crystal & space group & case & theory & remark & volume per atom [Å³ per atom] & measured \\
\hline
Co$_2$PtNi & P4/mmm & - & PBEsol & - & 11.7 & - \\
Mn$_2$TeO$_6$ & P4$_2$/mnm & -1% axial strain in the [110] direction & PBEsol & - & 10.4 & - \\
manganese sulfide (MnS) & P6$_3$/mmc & - & PBEsol & not the ground state & 12.4 & MnS (F-43m): volume 21.95 Å³/atom (diffraction) \\
KBiO$_2$ & R-3m & under 2.5 GPa pressure & BLYP & - & 18.0 & KBiO2 (C2/c) at ambient pressure: volume 18.92 Å³/atom (diffraction) \\
Ti3SiO8 & C2/m & -0.8% biaxial strain in the (001) plane & PET-OMat-S (machine-learned potential) & - & 9.9 & - \\
tungsten phosphide (WP) & I4$_1$md & - & SevenNet-0 (machine-learned potential) & - & 14.6 & WP (Pnma): volume 14.39 Å³/atom (diffraction) \\
hcp silver & P6$_3$/mmc & relaxed from hcp & SCC-DFTB (tight binding) & - & 19.3 & volume 17.81 Å³/atom (diffraction) \\
V$_2$MoSe$_6$ & P4$_2$/mnm & - & PBEsol & - & 20.0 & - \\
Cu$_3$SiTe & Pmmm & - & PBE & - & 18.0 & - \\
ordered In$_{0.5}$Ga$_{0.5}$Se$_{0.5}$Te$_{0.5}$ & Cm & - & LDA & - & 25.7 & - \\
L12 PdCu$_3$ & Pm-3m & (111) plane strained biaxially by +2% & MEAM (force field) & - & 12.3 & unstrained PdCu3 (Pm-3m): volume 12.56 Å³/atom (diffraction) \\
C16 Zr2Ni & I4/mcm & -1.5% biaxial strain in the (100) plane & EAM (force field) & - & 17.7 & unstrained Zr2Ni (I4/mcm): volume 18.32 Å³/atom (diffraction) \\
Pb$_3$Sn$_3$S$_5$Se & Cm & (001) plane strained biaxially by -3% & LDA & - & 23.6 & - \\
RuWMo2 & Fm-3m & - & SevenNet-0 (machine-learned potential) & - & 15.5 & - \\
PdNi$_7$Si$_4$ & P-3m1 & under 5 GPa pressure & GFN1-xTB (tight binding) & - & 12.2 & - \\
GaBNP & P-6m2 & (0001) plane strained biaxially by -0.5% & PBE+D3(BJ) & - & 15.3 & - \\